Simulation summary

At the DFT (r2SCAN) level, AlGa₃N₄ (Amm2) (-1% uniaxial strain along [010]) shows a calculated band-gap energy of 2.69 eV. Experiment gives AlGa3N4 (alloy, P63mc) a band gap of 3.95 eV (film, 106 nm, 300 K, spectroscopic ellipsometry). According to DFT (LDA), NiSn₂Zn (P-3m1) has an elastic constant C13 of 57.81 GPa, an elastic constant C33 of 181.6 GPa, an elastic constant C44 of 50.19 GPa, a ν (Hill average) of 0.307, an isotropic aggregate V_P of 4.278 km/s and a S-wave velocity of the polycrystalline material of 2.255 km/s. According to PET-OMat-S (machine-learned potential), MgH2 (Pnma) has an average volume per atom of 8.3 Å^3/atom. Measurements on MgH2 (P42/mnm) find a volume of 10.27 Å³/atom (diffraction). At the DFT (PBE) level, Ba₂O₆PbTi (P4/mmm) (remark: doubtful) shows a D(E) averaged from about 0.2 eV below to about 0.2 eV above E_F of 0.041 states/eV per atom.